PBEsol predicts that monoclinic Fe5Pt2 [C2/m] (lattice parameters set to Fe5Ni2 values) (remark: doubtful) has a density of states within about 0.2 eV of the Fermi level of 1.334 states/eV per atom, a spin polarisation near the Fermi level of -3.54 % and a largest spin moment on one atom of 2.065 μB.

PW91 gives orthorhombic ordered Si0.5Ge0.5 [Pmma] (+2.4% (100) biaxial strain) a lowest optical phonon at the zone centre (negative if imaginary) of 103.5 cm⁻¹.

SevenNet-0 (machine-learned potential) predicts that CsSb4F13 [I-4] has an energy of formation of -2.42 eV per atom.

PET-OMat-S (machine-learned potential) predicts that cubic trisilicon tetranitride (+1% (001) biaxial strain) has a volume of 8.5 Å³ per atom. Measurements on unstrained Si3N4 (P63/m) find a volume of 10.39 Å³/atom (200 K, diffraction).

GW (G0W0 from PBE) gives tetragonal hafnium(IV) oxide (uniaxial strain ∥ [100]: +0.8%) a calculated smallest direct gap of 6.205 eV. In the lab, unstrained HfO2 (phase not stated) shows a smallest direct gap of 5.9 eV.

PBEsol predicts that hexagonal LiCo6P4 [P-6m2] (+1.5% (10-10) biaxial strain) has a calculated band gap of 0.00 eV.

PET-OMat-S (machine-learned potential) gives γ-iron disilicide a bulk modulus of 123 GPa. Measurements on FeSi2 (Cmce) find a bulk modulus of 243.5 GPa.

AM05 predicts that FeSi-type manganese silicide has a density of states within about 0.2 eV of the Fermi level of 0.702 states/eV per atom, a spin polarisation near the Fermi level of -39.91 % and a largest spin moment on one atom of 0.995 μB. Experiment gives it an ordered moment of 0.4 μB (B20, for Mn, approximate, low-temperature helical phase).

PBEsol gives orthorhombic ordered TiSi0.5Ge0.5 [Pmma] (-1% (010) biaxial strain) a density of states within about 0.2 eV of the Fermi level of 0.540 states/eV per atom, an energy relative to the unstrained cell of 1.377 meV/atom and a mean in-plane stress, positive in tension of -1.236 GPa.

LDA gives ZrO2 [P42/nmc] a volume of 10.7 Å³ per atom. Experimentally, ZrO2 (P42/nmc) has a volume of 11.13 Å³/atom (diffraction).

PET-MAD-S 1.6 (machine-learned potential) gives monoclinic Ga2AlP2Sb [Cm] an elastic Debye temperature of 358.6 K.

PBE+D3(BJ) predicts that trigonal ordered Ta0.5Nb0.5SSe [P3m1] has a density of 6.831 g/cm³, a mean distance to the nearest neighbour of 2.508 Å, a lattice constant a of 3.360 Å, a lattice constant c of 12.33 Å and a mean distance from the Nb site to its 6 nearest neighbours of 2.529 Å.